crystal & symmetry & case & functional & remark & ω_max(Γ) [cm^-1] & experiment \\
\hline
ZnPt₂In₃ & R3m & - & PET-OMat-S (machine-learned potential) & without LO-TO splitting & 155 & - \\
W₃Ag & P2/m & - & EAM (force field) & without LO-TO splitting & 220 & - \\
BN & P-6m2 & +2% biaxial strain in the (0001) plane & GFN1-xTB (tight binding) & without LO-TO splitting & 1140 & unstrained BN (hexagonal, P63/mmc): highest zone-centre phonon 1370 cm⁻¹ (Lorentz oscillator parameters from literature infrared data) \\
MoWS₄ & P-6m2 & -1% isotropic strain within the (0001) plane & PET-MAD-S 1.6+D3(BJ) (machine-learned potential) & without LO-TO splitting & 447 & - \\
Ag3Al5 & Amm2 & - & EAM (force field) & without LO-TO splitting & 271 & - \\
SnPb₂Si₃Ge₆ & P31m & -0.8% isotropic strain within the (0001) plane & r2SCAN & without LO-TO splitting & 355 & - \\
S & P3121 & - & PW91 & doubtful: it relaxed to a cell whose proportions differ from the given one's by over 8%; without LO-TO splitting & 464 & S (Fddd): highest zone-centre phonon 477 cm⁻¹ (the highest of the modes with A_g symmetry, below 20 K, by vibrational spectroscopy) \\
CdBe₃S₂Se₂ & P3m1 & - & PET-OMAD-S (machine-learned potential) & without LO-TO splitting & 619 & - \\
Cd₃HgSe₃Te & P3m1 & - & Stillinger-Weber (force field) & without LO-TO splitting & 253 & - \\
Sn₂CGe & P-4m2 & - & rev-vdW-DF2 & without LO-TO splitting & 463 & - \\
ScInN₂ & R-3m & - & PET-OMAD-S (machine-learned potential) & without LO-TO splitting & 569 & - \\
Na₂Li₂OTe & R3m & - & MACE-MPA-0 (machine-learned potential) & without LO-TO splitting & 457 & - \\
ScTaCl8 & P2 & - & PBE+D3(BJ) & without LO-TO splitting & 406 & - \\
Fe2PtPd & Pmmm & - & EAM (force field) & without LO-TO splitting & 244 & - \\
NaSc₂FeO₆ & R-3 & - & SevenNet-l3i5 (machine-learned potential) & without LO-TO splitting & 579 & - \\
K2SbNbO6 & Fm-3m & - & SevenNet-l3i5 (machine-learned potential) & without LO-TO splitting & 821 & - \\
SnTiO₄ & F-43m & - & PBEsol & without LO-TO splitting & 964 & - \\
InSc4N5 & I4/m & - & PET-OMat-S (machine-learned potential) & without LO-TO splitting & 538 & - \\
IrO₂ (iridium dioxide) & P4₂/mnm & uniaxial [110] strain of -3% & PET-OMat-S (machine-learned potential) & without LO-TO splitting & 789 & unstrained IrO2 (rutile, P42/mnm): highest zone-centre phonon 752 cm⁻¹ (Raman scattering) \\
ZrSi₄CGe₄ & Cm & - & PET-MAD-S 1.6 (machine-learned potential) & without LO-TO splitting & 742 & - \\
KCd₄P₃ & R-3m & - & PET-OMAD-S (machine-learned potential) & without LO-TO splitting & 269 & - \\
anatase-type ZrO2 & I41/amd & +1% biaxial strain in the (001) plane & r2SCAN & without LO-TO splitting & 596 & unstrained ZrO2 (monoclinic, P21/c): highest zone-centre phonon 757 cm⁻¹ (highest Raman-active mode, Raman spectroscopy) \\
LiCa₂InO₄ & P4/mmm & - & MACE-MPA-0 (machine-learned potential) & without LO-TO splitting & 689 & - \\
Hg₂Re₂O₇ & Fd-3m & - & PET-OMat-S (machine-learned potential) & without LO-TO splitting & 639 & - \\
TaCrN₂ & P-6 & - & PET-OMat-S (machine-learned potential) & without LO-TO splitting & 692 & - \\
In₃GaSe₃S & P3m1 & +1.5% isotropic strain within the (0001) plane & PET-MAD-S 1.6+D3(BJ) (machine-learned potential) & without LO-TO splitting & 278 & - \\
C (carbon) & - & two-dimensional crystal & PBEsol & without LO-TO splitting & 1578 & - \\
LiAgCS₃ & Cc & - & MACE-MPA-0 (machine-learned potential) & without LO-TO splitting & 859 & - \\
cubic silver tantalate & - & - & CHGNet 0.3.0 (machine-learned potential) & without LO-TO splitting & 518 & - \\
KLuS₂ (potassium lutetium sulfide) & R-3m & P = 2 GPa & PBEsol & without LO-TO splitting & 293 & KLuS2 (R-3m) at ambient pressure: highest zone-centre phonon 287 cm⁻¹ (single crystal, 300 K, Raman) \\
Li2Ga2SSe3 & P3m1 & - & PBE+D3(BJ) & without LO-TO splitting & 479 & - \\
B2 TiAu & Pm-3m & - & PBEsol & without LO-TO splitting & 139 & - \\